* AsBa₃P₂ [P-62m, No. 189]: DFT-HSE06 theoretical minimum direct band gap 1.29 eV
* Ba₃O₆Y₂ [I4/mmm, No. 139]: DFT-r2SCAN elastic shear modulus 37 GPa, elastic modulus 99 GPa
* Li₂O₃Si [Cmc2₁, No. 36]: AFQMC on cohesion (against r2SCAN+rVV10) AFQMC correction to the cohesive energy -0.03 eV atom⁻¹
* Ba2H3I [P-3m1]: r2SCAN+rVV10 magnetic moment 0.00 μ_B/atom
* wurtzite-derived Mg₂N₃P: DFT-HSE06 theoretical band gap 5.11 eV; vs lab value: band gap = 5.0 eV (powder, diffuse reflectance)
* CoF₆Mg [R-3m, No. 166], no spin: r2SCAN+U heat of formation -2.19 eV atom⁻¹
* BNi₂ [I4/mcm, No. 140]: DFT-r2SCAN magnetic moment 0.00 μ_B/atom
* FeH₄KO₁₄P₄ [P-1, No. 2]: r2SCAN+U+rVV10 volume 11.2 Å³/atom
* Heusler Co₂GaMn: DFT-r2SCAN elastic shear modulus 103 GPa, elastic modulus 261 GPa
* pyrochlore Hf₂O₇Y₂: DFT-HSE06 theoretical minimum direct band gap 4.80 eV
* α-quartz SiO2 [P3121]: diffusion Monte Carlo on cohesion (with LDA's fixed nodes) DMC cohesive energy 6.53 eV atom⁻¹; vs lab value: cohesive energy = 6.27 eV per atom (quartz)
* A15 Ti3Ir [Pm-3n], (321) surface: DFT-PBEsol work function φ 3.74 eV
* AlFe₃ [Fm-3m, No. 225]: DFT-r2SCAN (remark: not an altermagnet) degree of spin polarisation of a current flowing in the best direction 0.00 %, maximum altermagnetic splitting ΔE_max 0.00 eV, average altermagnetic spin splitting 0.000 eV
* GeSe2 [Ibam]: evGW0 from r2SCAN minimum direct band gap (evGW0) 2.45 eV; vs lab value: GeSe2 (P21/c): band gap = 2.5 eV (crystalline)
* SrMnO2 [P2/c]: DFT-r2SCAN incompressibility 84 GPa
* O₃₂VZr₁₅ [P1, No. 1]: r2SCAN+DMFT on the frontier bands at 600 K instantaneous on-site magnetic moment along a single axis from dynamical mean-field theory applied to the frontier bands 1 μB
* half-Heusler CoSbTi: DFT-HSE06 theoretical minimum direct band gap 2.39 eV
* MoNb₂Ru [Fm-3m, No. 225]: DFT-r2SCAN ρ 9.82 g/cm3, E_compound − E_competing phases -31 meV/atom, energy of cohesion 6.48 eV atom⁻¹, density of states at the Fermi level 0.43 per eV per atom
* PV₃ [P4₂/n, No. 86]: DFT-r2SCAN magnetic moment 0.00 μ_B/atom
* AgGaHg₂Se₄ [I-42m, No. 121]: the RPA on a reaction (on r2SCAN's orbitals) energy released by reactive uptake of O₂ in the random-phase approximation 4.53 eV per molecule
* Al₂O₇Sb₂Sr [R-3, No. 148]: DFT-r2SCAN volume 16.1 Å³/atom
* BaBr₃Cs [R3c, No. 161]: DFT-HSE06 theoretical minimum direct band gap 5.64 eV, theoretical Eg (with SOC) 5.50 eV
* OTi₃Zn [Pm-3m, No. 221]: DFT-r2SCAN elastic shear modulus 55 GPa, elastic modulus 147 GPa
* BeCaO₅Y₂ [Pna2₁, No. 33]: DFT-HSE06 theoretical band gap 5.76 eV